Calculated properties

| compound | space group | system | functional | remark | result | experimental value |
|---|---|---|---|---|---|---|
| GeN₈Si₃Sn₂ | C2, #5 | (001) plane strained biaxially by -0.8% | GGA-PBE | - | calculated band gap 1.74 eV | - |
| yttrium gallium nitride YGaN₂ | P3m1, #156 | - | GGA-PBEsol | doubtful | reciprocal of the direction-averaged inverse hole effective mass 1.691 m_e | - |
| lanthanum manganese gold silicide La₂Mn₃AuSi₄ | P4̄m2, #115 | - | r²SCAN | - | DOS within ~0.2 eV of EF 0.385 states/eV per atom; spin polarization near the Fermi level 4.03 %; largest atomic spin magnetic moment 3.497 μ_B | - |
| S₃SeW₂ | - | 2D slab | HSEsol | - | calculated band gap 2.38 eV | - |
| Ru3Ga4 | C2/m | +0.5% biaxial strain in the (100) plane | GGA-PBEsol | - | lattice parameter a 11.56 Å; lattice parameter b 4.088 Å; lattice constant c 5.123 Å; D_calc 8.517 g cm⁻³; average nearest-neighbor distance ⟨dNN⟩ 2.512 Å; minimum distance from Ga to its nearest neighbors 2.525 Å | - |
| LaTiAl2O6 | P4/nbm | - | MACE-MPA-0 (machine-learned potential) | without LO-TO splitting | highest optical phonon frequency at Γ 940 1/cm | - |
| NbP | I41md | -2% biaxial strain in the (001) plane | PET-MAD-S 1.6 (machine-learned potential) | without LO-TO splitting | highest optical phonon frequency at Γ 380 1/cm | unstrained NbP (I41md): highest zone-centre phonon 391 cm⁻¹ (single crystal, Raman at room temperature) |
| tungsten molybdenum oxide W₃MoO₁₂ | Cm, #8 | 5 GPa | r²SCAN | - | maximum first-shell O–neighbour separation r_max 1.977 Å; ΔV/V0 -2.836 % | - |
| intermetallic WPb₂ | P6₄22, #181 | - | r²SCAN | - | DOS(EF) 0.616 states/eV per atom; isotropic shear modulus μ (Hill approximation) 36.25 GPa; VRH-averaged elastic modulus E 97.45 GPa; stiffness matrix element C11 132.0 GPa; stiffness matrix element C12 71.41 GPa; stiffness matrix element C13 89.68 GPa | - |
| intermetallic FeCo₂Sn₃ | Cmmm, #65 | +1% axial strain along [100] at fixed cross-section | GGA-PBE | - | DOS within ~0.2 eV of EF 1.001 states/eV per atom; spin polarization near the Fermi level -54.30 %; largest atomic spin magnetic moment 1.502 μ_B | - |
| Hf3ZrS8 | P2/m | - | PBE+D3(BJ) | - | D_calc 5.645 g cm⁻³; average nearest-neighbor distance ⟨dNN⟩ 2.542 Å; lattice parameter a 6.256 Å; lattice parameter b 3.613 Å; lattice constant c 11.49 Å; cell angle beta (conventional cell) 90.00 degrees | - |
| holmium nickel antimonide Ho₅Ni₂Sb | I4/mcm, #140 | - | GGA-PBE | - | lattice parameter a 7.596 Å; lattice constant c 13.27 Å | a = 7.579, c = 13.286 Å (diffraction) |